| formula | symmetry | system | functional | remark | result | measured |
|---|---|---|---|---|---|---|
| orthorhombic Cs₂HfO₃ | Cmcm, No. 63 | ion: Cu, by: interstitial, directions: 1 | HSE06 (on a learned potential's structures, which DFT didn't relax again where its forces were small, with any size correction from that potential's own relaxations, and in HSE06's lattice) | here with no correction for the supercell's size | HSE06-calculated migration energy Em of Cu_i along the easiest route 1.07 eV | - |
| rhombohedral HgMo₂Te₄ | R3̄m, No. 166 | - | the study of doping limits (r2SCAN+rVV10, against HSE06's band edges) | - | p-type doping limit relative to the valence band maximum 0.23 eV; E_CBM − E_pin for n-type doping -0.80 eV | - |
| monoclinic SSe₂Zn₃ | Cc, No. 9 | (133̄) slab | r2SCAN+rVV10 | - | surface formation energy 0.6 J m-2 | - |
| In2Zr9N8 | P-3m1 | - | r²SCAN | - | formation energy per atom -1.7 eV per atom | - |
| FeB-type HfSi | Pnma | (001) surface | r²SCAN | - | vacuum work function 3.7 eV | - |
| NaZr8TaC8Sb2 | P31m | - | r²SCAN | - | crystallographic density Dx 7.06 g/cc; energy relative to the most stable decomposition products 26 meV/atom; cohesive energy 6.92 eV per atom; DOS at the Fermi level 0.34 per eV per atom | - |
| MgZrAs2 | P63mc | (10-12) surface | r²SCAN | - | surface formation energy 1.0 J m-2 | - |
| orthorhombic BeH₄K₂ | Pnma, No. 62 | (100) slab | r²SCAN | - | surface formation energy 0.3 J m-2 | - |
| orthorhombic Al₂BMn | Pmmn, No. 59 | - | r²SCAN | - | maximum local magnetic moment 2.19 μ_B; magnetisation μ0M 0.00 T; absolute DOS spin polarization at EF 0.00 %; energy of the lowest non-ferromagnetic order relative to the ferromagnetic state -60 meV per magnetic atom | - |
| Sr2TaO4Cl | Pbcm | - | r²SCAN | - | cell volume per atom 19 Å³/atom | - |
| tetragonal As₂SnSr | I4/mcm, No. 140 | - | HSE06 with spin-orbit coupling | - | HSE06 direct–fundamental gap difference including SOC 0.67 eV; Eg(HSE06) − Eg(HSE06+SOC) 0.02 eV | - |
| tetragonal FeIr₂Mg₂ | I4/mmm, No. 139 | - | r²SCAN | - | cell volume per atom 15 Å³/atom | - |
| cubic NbNi₂Sn | Fm3̄m, No. 225 | (110) slab, sites: 1 | RPA, on RPBE's structures | - | hydrogen adsorption energy in the random phase approximation -0.76 eV | - |
| orthorhombic AgBa₃CdF₃S₃ | Pmm2, No. 25 | - | G0W0 with spin-orbit coupling | - | calculated bandgap energy 2.9 eV | - |
| orthorhombic CsNbO₆Te | Imma, No. 74 | - | r²SCAN | - | cell volume per atom 15 Å³/atom | - |
| delafossite CrCuO₂ | - | - | r2SCAN+U | - | maximum local magnetic moment 2.44 μ_B; magnetisation μ0M 0.00 T; energy of the lowest non-ferromagnetic order relative to the ferromagnetic state -4 meV per magnetic atom | ordered moment = 2.8 μB (for Cr, give or take 0.2, the largest moment of an elliptical helix, at 5 K, by neutron diffraction, on a single crystal) |
| rhombohedral B₆MoO₁₂ | R3̄, No. 148 | - | HSE | - | calculated smallest valence-to-conduction band separation at the same k-point 4.33 eV; calculated Eg (with SOC) 4.16 eV | - |
| trigonal BiCs₃O | P3₁, No. 144 | (011̄2) slab | r2SCAN+rVV10 | may be polar | surface formation energy 0.3 J m-2 | - |
| tetragonal As₄BaMo₁₆Ta₁₈ | P4/mmm, No. 123 | - | r2SCAN+rVV10 | - | elastic shear modulus 78 GPa; E-modulus 203 GPa | - |
| WC-type MoN | - | (101̄0) slab | the study of adsorption in HSE06+D4 (starting from r2SCAN's structures) | - | ΔE_ads(CO) at the HSE06-D4 level -1.85 eV | - |
| rhombohedral Fe₃₁O₄₈ | R3, No. 146 | - | r2SCAN+U | - | formation energy per atom -1.6 eV per atom | - |
| tetragonal AlLiSiTe₄ | I4̄, No. 82 | (211) slab | r2SCAN+rVV10 | - | surface formation energy 0.5 J m-2 | - |
| chalcopyrite BeCN₂ | I4̄2d, No. 122 | - | GW (G0W0@r2SCAN) | - | calculated bandgap energy 5.9 eV | - |
| rhombohedral B₂O₆Sr₃ | R3̄c, No. 167 | - | HSE | - | calculated bandgap energy 6.4 eV | - |
| monoclinic MgNb₂O₁₂Ta₂Zn | Cm, No. 8 | - | r²SCAN | - | magnetic moment per atom 0.0 Bohr magnetons per atom | - |
| Na5In2Ga3O10 | C2/m | Na vacancy | r2SCAN+rVV10, against HSE06's band edges | - | acceptor level position above Ev 1.10 eV; deepest defect transition level, from the nearer of the VBM and CBM 1.10 eV | - |
| trigonal GeO₆SrTe | P312, No. 149 | - | r²SCAN | - | magnetic moment per atom 0.0 Bohr magnetons per atom | - |
| GaAs3O6 | P-62c | - | HSE | - | calculated bandgap energy 4.5 eV | - |
| tetragonal Mg₇NiO₈ | P4/mmm, No. 123 | (001) slab | r2SCAN+U | - | surface formation energy 1.1 J m-2 | - |
| monoclinic LaO₉V₃ | P2₁/m, No. 11 | - | r²SCAN | - | depth of the electron polaron state below the conduction band minimum 1.30 eV; stabilization energy due to electron self-trapping 0.49 eV | - |
| monoclinic B₇F₆₄FeSb₈ | Pm, No. 6 | - | r2SCAN+rVV10 | - | elastic shear modulus 10 GPa; E-modulus 25 GPa | - |
| alpha-MoNa₂O₄ | - | - | r²SCAN | - | depth of the electron polaron state below the conduction band minimum 2.05 eV; stabilization energy due to electron self-trapping 0.93 eV; energy level below the CBM of an electron self-trapped on Mo 2.05 eV | - |